compound, symmetry, case, functional, remark, result, observed
cinnabar-type HgSe, P3121, ε_biax = +1.5% in the (10-10) plane, HSE06@PBE, -, calculated smallest direct gap 1.144 eV, unstrained HgSe (F-43m): band gap 0.0 eV (zero-gap material)
tetragonal H4V2Zr, I41/a, -, PBE, -, lattice constant a 5.456 Å; lattice constant c 7.888 Å; density 5.577 g/cm³; mean distance to the nearest neighbour 1.833 Å, -
trigonal C2PbSi, P3m1, ε_biax = -1.5% in the (10-10) plane, PW91, -, "energy relative to the unstrained cell 6.602 meV/atom; mean in-plane stress, positive in tension -4.963 GPa", -
tetragonal FeO6OsSr2, P4/mmm, "33% unlike-species pairs, P4/mmm ordering", r2SCAN, doubtful: it includes the strain energy of another functional's geometry, energy relative to the Fm-3m order 44.74 meV/atom, -
Ba4Mg2In2Si3Ge, Fmm2, +1% uniaxial strain along [001], PBEsol, -, volume 29.9 Å³/atom, -
rhombohedral ordered Mg0.5Zn0.5SiO3, R3, -, PBEsol, -, shear modulus (Hill average) 101.0 GPa; Young's modulus (Hill average) 259.2 GPa; elastic constant C11 431.9 GPa; elastic constant C12 152.6 GPa; elastic constant C13 83.31 GPa, -
beta-Cu2O7P2, -, ε_biax = +0.5% in the (100) plane, PBEsol, not the ground state, net moment 0.17 μB/atom, -
tetragonal ordered PbZr0.5Hf0.5O3, P4/mmm, using the Pb2ZrTiO6 cell parameters, PBEsol, -, mean distance to the nearest neighbour 2.177 Å; mean distance from the Hf site to its 6 nearest neighbours 2.011 Å, -
SnHf2SiO8, Imm2, -, PBEsol, -, energy relative to the Immm order 24.38 meV/atom, -
MnCoPt3Fe3, P-4m2, -, WC, -, calculated band gap 0.00 eV, -
orthorhombic CoFeNiPt, Pmmm, -, LAK, -, net moment 1.50 μB/atom, "CoFeNiPt (alloy, Fm-3m): saturation moment per atom 1.452 μB (50 K, isothermal magnetization)"
InGa3N4, Amm2, -, SevenNet-0 (machine-learned potential), -, volume 12.8 Å³/atom, -
tetragonal HfMoN3Ru, I4mm, P = 4 GPa, revPBE, -, density of states within about 0.2 eV of the Fermi level 0.780 states/eV per atom, -
monoclinic CrNaO2, C2/m, -, r2SCAN, -, bulk modulus 137 GPa, -
Si5C4Ge, R3m, -, LDA, -, energy of formation -0.02 eV/atom, -
orthorhombic Ga5InNSb5, Pmm2, -, PBEsol, -, energy of formation 0.06 eV/atom, -
trigonal As2NiO6, P-31m, ε_biax = +2% in the (0001) plane, PBE, -, net moment 0.22 μB/atom, -
Sn2SeS, Pmc21, -, PBEsol, -, density 5.899 g/cm³; mean distance to the nearest neighbour 2.685 Å; lattice constant a 4.041 Å; lattice constant b 6.117 Å; lattice constant c 7.937 Å; mean distance from the Sn site to its first shell of neighbours 3.065 Å, -
rhombohedral ordered Cd0.2Zn0.8S0.8Se0.2, R3m, [11-20] axis strained uniaxially by -2.4%, PBEsol, -, mean transverse strain 0.734 %, -
trigonal ordered In0.5Ga0.5N, P3m1, P = 9 GPa, PET-OMAD-S (machine-learned potential), without LO-TO splitting, top optical phonon 690 cm-1, -
trigonal ordered AgAl0.25Ga0.75O2, P-3m1, -, MACE-MPA-0 (machine-learned potential), -, elastic constant C44 28.23 GPa; Poisson's ratio (Hill average) 0.320; longitudinal speed of sound in a polycrystal 5.740 km/s; transverse speed of sound in a polycrystal 2.955 km/s; elastic Debye temperature 427.0 K, -
GaAl2Sb2As, P3m1, -, r²SCANh, -, calculated smallest direct gap 0.385 eV, -
Si3C2Ge, P63mc, -, PBEsol, -, volume 13.0 Å³/atom, -
rhombohedral ordered Sn0.5Ge0.2Si0.3, R3m, -, PBE, -, density of states within about 0.2 eV of the Fermi level 0.104 states/eV per atom, -